First-principles data

Cu3Li (Pm-3m, no. 221), strained +1.2% in shear between [110] and [001] / PBEsol / theoretical VBM–CBM gap 0.00 eV
ordered Ta0.5Nb0.5Si0.5Ge0.5 (Pmm2, no. 25) / r²SCAN-L / theoretical VBM–CBM gap 0.00 eV
ZnCd2Te3 (P3m1, no. 156), under biaxial strain of +0.5% in the (0001) plane / rMGGAC / theoretical VBM–CBM gap 1.98 eV
Ag4NaCl5 (I4/mmm, no. 139), uniaxially strained by +0.75% along [001] / LDA / theoretical VBM–CBM gap 0.71 eV
rhombohedral BiBa2SbO6 / r2SCAN / theoretical VBM–CBM gap 2.30 eV
AlCuAu2 (Cmmm, no. 65), lattice parameters set to Pd2CuAl values / LDA / theoretical VBM–CBM gap 0.00 eV
chalcopyrite GaCuSe2, at 4 GPa / HSE06 / theoretical VBM–CBM gap 1.58 eV [experiment: GaCuSe2 (chalcopyrite, I-42d) at ambient pressure: band gap = 1.73 eV (low temperature)]
β-NaFeO2-type ZnGeN2 / HSE06 / theoretical VBM–CBM gap 3.26 eV [experiment: band gap = 3.2 eV (powder, diffuse reflectance at room temperature)]
MnLa2O2 (I4/mmm, no. 139) / HSE06 (remark: not the ground state) / theoretical VBM–CBM gap 0.00 eV
Mg6Si2N (Fm-3m, no. 225) / BLYP / theoretical VBM–CBM gap 0.00 eV
LaYV2O8 (I-4), -1% biaxial strain in the (100) plane / HSE06 / theoretical VBM–CBM gap 4.38 eV
CdNbPt2 (P4/mmm) / PBEsol / theoretical VBM–CBM gap 0.00 eV
CaF2-type CoSi2, under biaxial strain of +2% in the (111) plane / HSE06 / theoretical VBM–CBM gap 0.00 eV
CuRh2Ir2 (Cm, no. 8), at 5 GPa / r2SCAN / theoretical VBM–CBM gap 0.00 eV
BaAgSb (P63/mmc) / LDA / theoretical VBM–CBM gap 0.00 eV
InLaO3 (P6_3/mmc, no. 194), uniaxially strained by -2% along [11-20] / PBEsol / theoretical VBM–CBM gap 2.20 eV
AgAuCa (Imm2, no. 44) / HSE03 / theoretical VBM–CBM gap 0.00 eV
ordered RuGe0.5Sn0.5 (P4/mmm, no. 123) / HSE06 / theoretical VBM–CBM gap 0.00 eV
Ag2NaTlSe2 (P-3m1, no. 164), lattice parameters set to KNaAg2Se2 values / LMBJ / theoretical VBM–CBM gap 0.84 eV
InV2 (I4/mmm, no. 139) / r2SCAN / theoretical VBM–CBM gap 0.00 eV
ZnCuIrLa (R3m, no. 160) / PBEsol+U / theoretical VBM–CBM gap 0.00 eV
ordered In0.6Ga0.2Al0.2As (Cm, no. 8), lattice parameters set to In3GaAlP5 values / HSE06 / theoretical VBM–CBM gap 1.58 eV
HgZn3Se3Te (Pmm2) / HSE06 / theoretical VBM–CBM gap 1.28 eV
SiAsH (P3m1, no. 156), lattice parameters set to SiPH values / r²SCAN+rVV10 / theoretical VBM–CBM gap 1.87 eV
AlMoTi4 (P4/mmm, no. 123) / r²SCAN+rVV10 / theoretical VBM–CBM gap 0.00 eV
wurtzite BP (P63mc), +3% uniaxial strain along [11-20] / evGW@r²SCAN / theoretical VBM–CBM gap 1.53 eV [experiment: unstrained BP (F-43m): band gap = 2.1 eV]
Cd2HgS2Te (Imm2), +3% biaxial strain in the (010) plane / LDA / theoretical VBM–CBM gap 0.00 eV
CdPt4Ba (F-43m, no. 216), +2% biaxial strain in (001), no Poisson relaxation / HSE06 / theoretical VBM–CBM gap 0.00 eV
ordered Ag2ZnSiSe1.5S2.5 (P1, no. 1), uniaxially strained by +1.5% along [100] / r²SCAN0 / theoretical VBM–CBM gap 3.49 eV
CuNa5O4 (C2/m, no. 12) / r²SCAN+D3(BJ) / theoretical VBM–CBM gap 1.22 eV
SnSc4C2Se (P-6m2, no. 187) / HISS / theoretical VBM–CBM gap 0.00 eV
ordered Al0.75Ga0.25O (P1, no. 1), uniaxially strained by +2.4% along [001] / r2SCAN / theoretical VBM–CBM gap 2.76 eV